First-principles data

Y3VCo8 [R3m] by DFT-PBEsol (remark: doubtful) → cell volume per atom 13.8 Å³/atom
Ti3CrTe6 [R-3] by r²SCAN+rVV10 → N(E) within ~0.2 eV of EF 0.593 states/eV per atom, spin polarization ratio near the Fermi energy 67.31 %, maximum atom-resolved spin moment 3.669 Bohr magnetons
Cs3SO4F [P-43m] by DFT-r2SCAN → enthalpy of formation -2.22 eV/atom
HfPdMn [I4mm] by DFT-PBEsol (remark: not the ground state) → isotropic aggregate VP 4.343 km s⁻¹, vt (polycrystal) 2.187 km s⁻¹, Debye temperature (elastic) 289.3 K
LaAuGa6 [P4/mmm], +3% biaxial strain in the (001) plane, other dimensions held by DFT-r2SCAN → N(E) within ~0.2 eV of EF 0.271 states/eV per atom, mean in-plane stress (negative in compression) 4.692 GPa
KAgO2 [Cmcm] by DFT-PBEsol → cell volume per atom 18.7 Å³/atom
WAu [Pm-3m] by DFT (LDA) → cell volume per atom 16.1 Å³/atom
BClBrI [P2_1/m], +0.5% biaxial strain in the (010) plane by rev-vdW-DF2 → computed lowest direct bandgap 3.315 eV
2H-YCuO2 [P63/mmc], +2.4% biaxial strain in the (10-10) plane by DFT-r2SCAN → length of lattice vector c 11.64 Å, D_calc 4.856 g cm⁻³, mean nearest-neighbour distance 1.954 Å, minimum distance from Cu to its nearest neighbors 1.845 Å, longest Cu–neighbour distance in the first coordination sphere 1.845 Å, strain along the (10-10) plane normal -1.988 %; vs experimental value: unstrained YCuO2 (P63/mmc): a = 3.522, c = 11.42 Å (powder)
C10H10Cl2ZnN6O2 [P-1] by r²SCAN+D3(BJ)-ATM → enthalpy of formation -0.33 eV/atom
Y2CoTiO6 [R-3] by DFT-PBEsol → cell volume per atom 11.1 Å³/atom
TiTa4Mo [F-43m] by vdW-DF2 → Poisson's ratio (Voigt–Reuss–Hill average) 0.377, isotropic aggregate VP 4.169 km s⁻¹, vt (polycrystal) 1.851 km s⁻¹, Debye temperature (elastic) 230.2 K
Lu6In2O [Fm-3m] by DFT-r2SCAN → cell volume per atom 23.1 Å³/atom
Ga5AlN2P4 [P3m1] by DFT-r2SCAN → enthalpy of formation -0.38 eV/atom
Pb2ZnS3 [Amm2] by DFT-PBEsol → enthalpy of formation -0.43 eV/atom
MoCr3Al2C2 [P3m1], +0.5% biaxial strain in the (10-10) plane by PET-OMat-S (machine-learned potential) → cell volume per atom 11.8 Å³/atom